First-principles data

formula, symmetry, system, functional, remark, result, expt.
lead sulfide (PbS), -, "neutral vacant S site (Va_S) in a sheet, supercell of 36 atoms", LDA, doubtful, conduction band minimum below the vacuum level 3.16 eV, -
cadmium mercury telluride (Cd2HgTe3), I-4m2, -, r²SCANh, -, calculated widest gap in the density of states around EF 1.185 eV; calculated highest occupied to lowest unoccupied eigenvalue gap 1.185 eV, -
R-Nb2O5, -, "(100) face, d_slab = 19.4 Å", HSE06@PBE, -, calculated minimum vertical band gap 3.957 eV, "bulk Nb2O5 (orthorhombic T-phase, Pbam): band gap = 3.42 eV (powder, UV-vis spectroscopy)"
Si2CGe, Pmn21, "(100) surface, 5.1 Å film", PBEsol, -, density of states N(E) averaged over approximately EF ± 0.2 eV 0.444 states/eV per atom, -